DFT results

orthorhombic Pt3Sc8B6 [Cmmm] by DFT (r2SCAN) → formation energy -0.90 eV per atom
rhombohedral cobalt orthovanadate [R-3m] by PBE+U → formation energy -1.88 eV per atom
orthorhombic BeOs2Re2W2B2 [Pbcn] by DFT (r2SCAN) → formation energy -0.22 eV per atom
rhombohedral TlRb3Br6 [R-3c] by r2SCAN+rVV10 → formation energy -1.42 eV per atom
tetragonal ordered W0.75Mo0.25Si2 [P4/mmm] by DFT (r2SCAN) → formation energy -0.35 eV per atom
monoclinic iron(III) niobate [P2/c] by DFT (r2SCAN) → formation energy -2.39 eV per atom
TaV2AsO8 [Imm2] by DFT (r2SCAN) → formation energy -2.42 eV per atom
tetragonal SnTi2 [I4/mmm] by DFT (PBE) → formation energy -0.28 eV per atom
Mn2TiTaO6 [R3] by DFT (r2SCAN) → formation energy -2.65 eV per atom
orthorhombic Fe2CoSiN4 [Pmn21] by DFT (r2SCAN) → formation energy -0.39 eV per atom
hexagonal sodium fluoroborate [P6222] by DFT (r2SCAN) → formation energy -3.17 eV per atom [measured: NaBF4 (Cmcm): formation enthalpy -1845 kJ/mol (298 K, Kubaschewski's thermochemical tables)]
tetragonal ZnCuKAs4 [I-4m2] by r2SCAN+rVV10 → formation energy -0.19 eV per atom